Simulation summary

## rhombohedral In3ScO6 (R3)
DFT (PBE) results
remark: doubtful
hole mass (harmonic mean over directions): 2.086 m_e

## tetragonal Ni (I4/mmm)
DFT (r2SCAN) results
remark: doubtful
spin polarisation near the Fermi level: -72.03 %

## trigonal SnSi7C8 (P3m1), +4.5% shear strain between [0001] and [1-100]
DFT (PBE) results
mean distance to the nearest neighbour: 1.904 Å
shortest distance from C to its first shell of neighbours: 1.849 Å
longest distance from C to its first shell of neighbours: 2.060 Å

## antifluorite Rb2S (Fm-3m)
DFT (PBEsol) results
remark: without LO-TO splitting
top optical phonon: 159 cm-1

## Mo2S3Se, 2D slab
DFT (r2SCAN) results
mean distance to the nearest neighbour: 2.432 Å
height between the outermost atoms: 3.432 Å
lattice constant a: 3.204 Å
lattice constant b: 5.807 Å
mean distance from the Mo site to its 6 nearest neighbours: 2.474 Å

## tetragonal AgScSb2O7 (I-4m2), at 2.5 GPa
r²SCAN0 results
calculated band gap: 1.81 eV

## orthorhombic ScZr3Si4 (Imm2), +3% biaxial strain in the (001) plane
MACE-MPA-0 (machine-learned potential) results
energy relative to the unstrained cell: 29.40 meV/atom
mean in-plane stress, positive in tension: 8.194 GPa

## cubic AlN (Fm-3m), -1% biaxial strain in the (111) plane
MEAM (force field) results
volume: 8.4 Å³/atom
observed: unstrained AlN (P63mc): volume 10.43 Å³/atom (diffraction)